1. La2OS2 (Ibam, #72), P_O center, 1 in 6: HSE06 calculated largest spacing between adjacent energy levels near the Fermi level 1.127 eV, calculated HOMO-LUMO gap 0.000 eV
2. La2H2Cl3I (P3m1, #156), neutral La_i center, 32-atom cell: HSE06+D3(BJ) (remark: doubtful: the cells may differ in a second way, such as a distortion that only some of them made, so their differences needn't come from the stated change) calculated largest spacing between adjacent energy levels near the Fermi level 3.483 eV
3. InGaSe3 (Cc): RS-DDH calculated largest spacing between adjacent energy levels near the Fermi level 1.889 eV, calculated HOMO-LUMO gap 1.889 eV
4. orthorhombic SiS2, silicon-site vanadium, 1 in 12: HSE06+D3(BJ) calculated largest spacing between adjacent energy levels near the Fermi level 2.349 eV, calculated HOMO-LUMO gap 2.349 eV, total spin moment per cell 1 μB, maximum local spin moment 1.014 μB
5. cinnabar-type HgSe (P3_221, #154), Si_Se center, 1 in 12: HSE06+D3(BJ) (remark: doubtful) calculated largest spacing between adjacent energy levels near the Fermi level 0.491 eV; vs lab value: undoped HgSe (F-43m): band gap = 0.0 eV (zero-gap material)
6. Sr2SnO4 (P42/ncm), P substituting for O (site 1 of 3), 1 in 16: r2SCAN calculated largest spacing between adjacent energy levels near the Fermi level 1.184 eV, calculated HOMO-LUMO gap 0.095 eV; vs lab value: undoped Sr2SnO4 (Cmce): optical gap = 4.6 eV (roughly, at an unstated temperature, by optical absorption)
7. La3Mn2Sb3O14 (R-3m), Ge substituting for Sb, 1 in 6: HISS (remark: doubtful: the run may have ended in a false, metastable or unconverged electronic or spin state) calculated largest spacing between adjacent energy levels near the Fermi level 1.909 eV, calculated HOMO-LUMO gap 0.000 eV, maximum local spin moment 4.307 μB
8. BaWO4 (C2/c), Ni substituting for W, 1 in 4: HSEsol calculated largest spacing between adjacent energy levels near the Fermi level 1.724 eV, calculated HOMO-LUMO gap 1.724 eV, total spin moment per cell 4 μB, maximum local spin moment 1.101 μB
9. InAl4P4As (R3m, #160), neutral In_Al center (site 2 of 4), 40-atom cell: GW (G0W0 from PBEsol) calculated largest spacing between adjacent energy levels near the Fermi level 1.637 eV, calculated HOMO-LUMO gap 1.637 eV
10. Cd4Zn4S5Te3 (P3m1), neutral Zn vacancy (next to 3 S and 1 Te), 48-atom cell: HISS (remark: doubtful: a hybrid seldom loses a moment, so this one has probably kept a false state from its start) calculated largest spacing between adjacent energy levels near the Fermi level 1.344 eV, calculated HOMO-LUMO gap 0.000 eV, total spin moment per cell 0.000 μB, maximum local spin moment 0.117 μB
11. BaAgSb (P-6m2, #187): SCAN0 (remark: doubtful) calculated largest spacing between adjacent energy levels near the Fermi level 1.244 eV, calculated HOMO-LUMO gap 1.244 eV
12. SrGa4O7 (Pmn2_1, #31): WC calculated largest spacing between adjacent energy levels near the Fermi level 2.766 eV, calculated HOMO-LUMO gap 2.766 eV
13. MgCd2Zn2O5 (I-4m2, #119), neutral V_O center (next to 4 Zn), 50-atom cell: SCAN+rVV10 calculated largest spacing between adjacent energy levels near the Fermi level 1.022 eV, calculated HOMO-LUMO gap 1.022 eV
14. cubic perovskite SrSiO3, La_Sr center, 1 in 8: HSE06 calculated largest spacing between adjacent energy levels near the Fermi level 4.212 eV, calculated HOMO-LUMO gap 0.000 eV
15. hexagonal La2O3 (P-3m1): DSH calculated largest spacing between adjacent energy levels near the Fermi level 6.457 eV, calculated HOMO-LUMO gap 6.457 eV; vs lab value: band gap = 6.0 eV (approximate)
16. C2BiO3 (C2/m, #12), neutral V_O center (1-fold site), 36-atom cell: rev-vdW-DF2 calculated largest spacing between adjacent energy levels near the Fermi level 1.575 eV, calculated HOMO-LUMO gap 1.575 eV
17. SrBi2Al2O7 (R32), neutral O vacancy (2-fold site), 48-atom cell: DD-r²SCANH calculated largest spacing between adjacent energy levels near the Fermi level 3.717 eV, calculated HOMO-LUMO gap 3.717 eV
18. Y3Sc4InN8 (Cm, #8), neutral Sc_Y center (site 1 of 3), 32-atom cell: TPSSh calculated largest spacing between adjacent energy levels near the Fermi level 1.149 eV, calculated HOMO-LUMO gap 1.149 eV
19. α-P3N5 (C2/c, #15): r²SCAN0 calculated largest spacing between adjacent energy levels near the Fermi level 6.151 eV, calculated HOMO-LUMO gap 6.151 eV; vs lab value: P3N5 (amorphous): optical gap = 5.1 eV (film, approximate value)
20. LiScPdSn (F-43m, #216), neutral V_Sc center, 32-atom cell: HSE06 calculated largest spacing between adjacent energy levels near the Fermi level 0.298 eV, calculated HOMO-LUMO gap 0.000 eV
21. MgBe2Se3 (Cc, #9): r2SCAN calculated largest spacing between adjacent energy levels near the Fermi level 3.176 eV, calculated HOMO-LUMO gap 3.176 eV
22. orthorhombic LaScO3 (Pnma): PBEsol calculated largest spacing between adjacent energy levels near the Fermi level 3.928 eV, calculated HOMO-LUMO gap 3.928 eV; vs lab value: band gap = 6.0 eV (onset of optical conductivity)
23. GaAl5As2Sb4 (P3m1, #156), Zn_Ga center, 1 in 4: MGGAC (remark: doubtful: the moment doesn't fit the electron count, so bands are partly filled on this k-mesh) calculated largest spacing between adjacent energy levels near the Fermi level 1.017 eV, calculated HOMO-LUMO gap 0.000 eV
24. NaTlO2 (P6_3/mmc, #194), neutral V_Na center, 32-atom cell: r2SCAN calculated largest spacing between adjacent energy levels near the Fermi level 0.852 eV, calculated HOMO-LUMO gap 0.000 eV